Ni$_2$TiIn (No. 225)
functional: r2SCAN+rVV10
E$_{coh}$: 4.73 eV per atom

xenotime erbium(III) phosphate
functional: HSEsol
remark: without LO-TO splitting
maximum zone-center phonon frequency (no LO-TO splitting): 1098 cm⁻¹
experiment: highest zone-centre phonon = 1058 cm⁻¹ (295 K, micro-Raman)

barite-type perchlorate of potash
functional: PBE+D3
volume: 15 Å3/atom
experiment: volume = 14.80 Å³/atom (120 K, diffraction)

Heusler Co$_2$TiSn (No. 225)
functional: revPBE
magnetic moment per atom: 0.5 μ_B/atom
experiment: saturation moment per atom = 0.49 μB

K$_2$Ce(PO$_4$)$_2$ (No. 141)
functional: r2SCAN+rVV10
E$_{coh}$: 5.59 eV per atom

calcia (CaO)
functional: GGA-PBE
lattice constant a: 4.826 Å
experiment: a = 4.8 Å (sodium chloride structure, 298 K)

tetragonal PbTiO3 (P4mm)
functional: DFT-LDA
computed E$_g$^dir: 1.92 eV

vanadium trichloride (VCl$_3$) (No. 148)
functional: r2SCAN meta-GGA
magnetic moment per atom: 0.5 μ_B/atom

sodium lutetium sulfide (NaLuS$_2$) (No. 166)
functional: r2SCANh
formation energy from the elements: -2.1 eV per atom

caesium silver bismuth chloride double perovskite, on the r2SCAN+rVV10 structure
functional: HSE06 hybrid DFT
computed VBM–CBM gap: 2.8 eV
experiment: band gap = 2.77 eV (cubic double perovskite, powder, optical absorption)

pyrite-type SiP2 (Pa-3)
functional: r2SCAN meta-GGA
lattice constant a: 5.724 Å
experiment: a = 5.691 Å (diffraction)

Eu (Im-3m)
functional: vdW-DF2
volume: 43 Å3/atom